Compound	Space group	Case	Functional	Result	experiment
tetragonal ordered Sc<sub>0.5</sub>Al<sub>0.5</sub>N	#115	+2% isotropic strain within the (001) plane	DFT (PBEsol)	a-axis lattice constant 3.317 angstrom; c-axis length 4.517 angstrom; ρ<sub>calc</sub> 3.339 g cm⁻³; mean nearest-neighbour (NN) spacing 1.976 angstrom; minimum first-shell coordination distance d<sub>min</sub> of Al 1.944 angstrom; longest Al bond length in the first coordination shell 1.944 angstrom	-
ZnTe	F-43m	at 4.5 GPa	DFT (PBEsol)	a-axis lattice constant 5.920 angstrom; ρ<sub>calc</sub> 6.178 g cm⁻³; mean nearest-neighbour (NN) spacing 2.563 angstrom; minimum first-shell coordination distance d<sub>min</sub> of Te 2.563 angstrom; longest Te bond length in the first coordination shell 2.563 angstrom; ΔV/V -7.164 %	ZnTe (sphalerite, F-43m) at ambient pressure: a = 6.104 Å; ZnTe (zincblende, F-43m) at ambient pressure: density 5.636 g/cm³
CdZn3Se4	Cm	-	DFT (PBEsol)	a-axis lattice constant 15.08 angstrom; unit cell dimension b 4.053 angstrom; c-axis length 7.045 angstrom; ρ<sub>calc</sub> 5.436 g cm⁻³; mean nearest-neighbour (NN) spacing 2.466 angstrom; β angle of the conventional unit cell 117.7 degrees	-
w-BN	P63mc	at 7.5 GPa	DFT (PBEsol)	a-axis lattice constant 2.526 angstrom; c-axis length 4.179 angstrom; ρ<sub>calc</sub> 3.568 g cm⁻³; mean nearest-neighbour (NN) spacing 1.550 angstrom; minimum first-shell coordination distance d<sub>min</sub> of B 1.550 angstrom; longest B bond length in the first coordination shell 1.564 angstrom	BN (w-BN, wurtzite-like, P63mc) at ambient pressure: density 3.49 g/cm³; BN (wurtzite, P63mc) at ambient pressure: a = 2.55 Å (300 K)
MgAl2O4 spinel	Fd-3m	-	DFT (PBEsol)	a-axis lattice constant 8.106 angstrom; ρ<sub>calc</sub> 3.549 g cm⁻³; mean nearest-neighbour (NN) spacing 1.926 angstrom; minimum first-shell coordination distance d<sub>min</sub> of O 1.923 angstrom; longest O bond length in the first coordination shell 1.944 angstrom	a = 8.08 Å (spinel, 299 K, X-ray diffraction), density 3.578 g/cm³ (single crystal)
Cu	Fm-3m	at 1.5 GPa	DFT (PBEsol)	a-axis lattice constant 3.558 angstrom; ρ<sub>calc</sub> 9.373 g cm⁻³; mean nearest-neighbour (NN) spacing 2.516 angstrom; minimum first-shell coordination distance d<sub>min</sub> of Cu 2.516 angstrom; longest Cu bond length in the first coordination shell 2.516 angstrom; ΔV/V -0.884 %	Cu (Fm-3m) at ambient pressure: density 8960 kg/m³ (at STP); Cu (fcc, Fm-3m) at ambient pressure: a = 3.615 Å (precise measurement)
delafossite CuRhO<sub>2</sub>	-	+0.8% isotropic strain within the (0001) plane	DFT (r2SCAN)	a-axis lattice constant 3.114 angstrom; c-axis length 16.97 angstrom; ρ<sub>calc</sub> 6.938 g cm⁻³; mean nearest-neighbour (NN) spacing 1.887 angstrom; minimum first-shell coordination distance d<sub>min</sub> of Rh 2.056 angstrom; longest Rh bond length in the first coordination shell 2.056 angstrom	unstrained CuRhO2 (R-3m): a = 3.075, c = 17.165 Å (diffraction)
zinc-blende aluminium arsenide	-	under 1 GPa pressure	DFT (PBEsol)	a-axis lattice constant 5.656 angstrom; ρ<sub>calc</sub> 3.741 g cm⁻³; mean nearest-neighbour (NN) spacing 2.449 angstrom; minimum first-shell coordination distance d<sub>min</sub> of As 2.449 angstrom; longest As bond length in the first coordination shell 2.449 angstrom; ΔV/V -1.332 %	AlAs (F-43m) at ambient pressure: density 3.79 g/cm³ (298 K); AlAs (zincblende, F-43m) at ambient pressure: a = 5.661 Å (298 K)
CaZn2Sb2	P-3m1	at 0.5 GPa	DFT (r2SCAN)	a-axis lattice constant 4.428 angstrom; c-axis length 7.431 angstrom; ρ<sub>calc</sub> 5.452 g cm⁻³; mean nearest-neighbour (NN) spacing 2.786 angstrom; minimum first-shell coordination distance d<sub>min</sub> of Ca 3.197 angstrom; longest Ca bond length in the first coordination shell 3.197 angstrom	CaZn2Sb2 (P-3m1) at ambient pressure: a = 4.441, c = 7.464 Å (diffraction)
α-NbPd<sub>3</sub>	-	-	DFT (PBEsol)	a-axis lattice constant 3.878 angstrom; c-axis length 7.963 angstrom; ρ<sub>calc</sub> 11.43 g cm⁻³; mean nearest-neighbour (NN) spacing 2.742 angstrom	a = 3.895, c = 7.913 Å (D022)
trigonal TiWC	#156	-	DFT (PBEsol)	a-axis lattice constant 2.982 angstrom; c-axis length 4.791 angstrom; ρ<sub>calc</sub> 10.97 g cm⁻³; mean nearest-neighbour (NN) spacing 2.103 angstrom	-
Lu	P63/mmc	at 2 GPa	DFT (PBEsol)	a-axis lattice constant 3.405 angstrom; c-axis length 5.280 angstrom; ρ<sub>calc</sub> 10.96 g cm⁻³; mean nearest-neighbour (NN) spacing 3.292 angstrom; minimum first-shell coordination distance d<sub>min</sub> of Lu 3.292 angstrom; longest Lu bond length in the first coordination shell 3.405 angstrom	Lu (P63/mmc) at ambient pressure: density 9.841 g/cm³ (298 K); Lu (hcp, P63/mmc) at ambient pressure: a = 3.503, c = 5.551 Å
delafossite copper(I) gallium oxide	#166	-	DFT (PBEsol)	a-axis lattice constant 2.974 angstrom; c-axis length 17.14 angstrom; ρ<sub>calc</sub> 6.271 g cm⁻³; mean nearest-neighbour (NN) spacing 1.882 angstrom; minimum first-shell coordination distance d<sub>min</sub> of O 1.845 angstrom; longest O bond length in the first coordination shell 1.993 angstrom	a = 2.98, c = 17.1 Å (delafossite), density 6.034 g/cm³ (X-ray)
WC-type niobium mononitride	#187	-	DFT (PBEsol)	a-axis lattice constant 2.935 angstrom; c-axis length 2.857 angstrom; ρ<sub>calc</sub> 8.331 g cm⁻³; mean nearest-neighbour (NN) spacing 2.216 angstrom; minimum first-shell coordination distance d<sub>min</sub> of Nb 2.216 angstrom; longest Nb bond length in the first coordination shell 2.216 angstrom	a = 2.94, c = 2.79 Å (diffraction); NbN (cubic, Fm-3m): density 8.36 g/cm³ (theoretical density)
wurtzite aluminium nitride	#186	uniaxial [11-20] strain of +1.5%	DFT (PBEsol)	a-axis lattice constant 3.116 angstrom; c-axis length 4.973 angstrom; ρ<sub>calc</sub> 3.225 g cm⁻³; mean nearest-neighbour (NN) spacing 1.895 angstrom; minimum first-shell coordination distance d<sub>min</sub> of N 1.895 angstrom; longest N bond length in the first coordination shell 1.906 angstrom	unstrained AlN (point group 6mm, P63mc): density 3.26 g/cm³; unstrained AlN (wurtzite, P63mc): a = 3.112, c = 4.982 Å
rutile germanium oxide	-	-	DFT (PBEsol)	a-axis lattice constant 4.426 angstrom; c-axis length 2.887 angstrom; ρ<sub>calc</sub> 6.144 g cm⁻³; mean nearest-neighbour (NN) spacing 1.885 angstrom; average bond length from Ge to its 6 closest atoms 1.896 angstrom	a = 4.403, c = 2.866 Å (rutile), density 6.2777 g/cm³ (rutile, 298 K, X-ray density)
cubic lithium sulphide	-	uniaxial [111] strain of -2%	DFT (PBEsol)	a-axis lattice constant 5.632 angstrom; ρ<sub>calc</sub> 1.709 g cm⁻³; mean nearest-neighbour (NN) spacing 2.412 angstrom; minimum first-shell coordination distance d<sub>min</sub> of Li 2.412 angstrom; longest Li bond length in the first coordination shell 2.448 angstrom; mean transverse strain ε<sub>trans</sub> 0.385 %	unstrained Li2S (Fm-3m): density 1.7 g/cm³; unstrained Li2S (anti-fluorite, Fm-3m): a = 5.72 Å (298 K)
rock-salt strontium monotelluride	#225	-	DFT (PBEsol)	a-axis lattice constant 6.615 angstrom; ρ<sub>calc</sub> 4.938 g cm⁻³; mean nearest-neighbour (NN) spacing 3.308 angstrom	a = 6.66 Å (cF8), density 4.83 g/cm³ (rock-salt)
B3 zinc(II) oxide	-	uniaxial [111] strain of -4.5%	DFT (PBEsol)	a-axis lattice constant 4.526 angstrom; ρ<sub>calc</sub> 5.842 g cm⁻³; mean nearest-neighbour (NN) spacing 1.961 angstrom; minimum first-shell coordination distance d<sub>min</sub> of O 1.961 angstrom; longest O bond length in the first coordination shell 1.962 angstrom; mean transverse strain ε<sub>trans</sub> 1.391 %	unstrained ZnO (P63mc): density 5.66 g/cm³ (300 K); unstrained ZnO (zinc-blende, F-43m): a = 4.47 Å
trigonal Ga<sub>2</sub>AlN<sub>3</sub>	#156	+3% isotropic strain within the (0001) plane	DFT (PBEsol)	a-axis lattice constant 3.249 angstrom; c-axis length 7.632 angstrom; ρ<sub>calc</sub> 4.962 g cm⁻³; mean nearest-neighbour (NN) spacing 1.936 angstrom; minimum first-shell coordination distance d<sub>min</sub> of N 1.894 angstrom; longest N bond length in the first coordination shell 1.979 angstrom	-
scheelite-type barium molybdate(VI)	#88	under 3 GPa pressure	DFT (PBEsol)	a-axis lattice constant 5.513 angstrom; c-axis length 12.36 angstrom; ρ<sub>calc</sub> 5.258 g cm⁻³; mean nearest-neighbour (NN) spacing 1.921 angstrom; minimum first-shell coordination distance d<sub>min</sub> of Mo 1.772 angstrom; longest Mo bond length in the first coordination shell 1.772 angstrom	BaMoO4 (I41/a) at ambient pressure: a = 5.585, c = 12.829 Å (298 K, diffraction); BaMoO4 (scheelite, I41/a) at ambient pressure: density 4.975 g/cm³
rhombohedral InAlO<sub>3</sub>	#160	-0.5% isotropic strain within the (0001) plane	DFT (PBEsol)	a-axis lattice constant 3.226 angstrom; c-axis length 18.01 angstrom; ρ<sub>calc</sub> 5.825 g cm⁻³; mean nearest-neighbour (NN) spacing 1.935 angstrom; minimum first-shell coordination distance d<sub>min</sub> of O 1.863 angstrom; longest O bond length in the first coordination shell 1.901 angstrom	-
cubic ReO3	Pm-3m	at 20 GPa	DFT (PBEsol)	a-axis lattice constant 3.665 angstrom; ρ<sub>calc</sub> 7.899 g cm⁻³; mean nearest-neighbour (NN) spacing 1.833 angstrom; minimum first-shell coordination distance d<sub>min</sub> of Re 1.833 angstrom; longest Re bond length in the first coordination shell 1.833 angstrom; ΔV/V -6.424 %	ReO3 (Pm-3m) at ambient pressure: density 7.43 g/cm³; ReO3 (simple cubic, Pm-3m) at ambient pressure: a = 3.734 Å
cubic magnesia	#225	-1.2% isotropic strain within the (111) plane	DFT (PBEsol)	a-axis lattice constant 4.189 angstrom; ρ<sub>calc</sub> 3.643 g cm⁻³; mean nearest-neighbour (NN) spacing 2.094 angstrom; minimum first-shell coordination distance d<sub>min</sub> of O 2.094 angstrom; longest O bond length in the first coordination shell 2.094 angstrom; lattice strain perpendicular to the (111) planes 0.420 %	unstrained MgO (Fm-3m): a = 4.213 Å (bulk); unstrained MgO (periclase, Fm-3m): density 3.6 g/cm³ (specific gravity)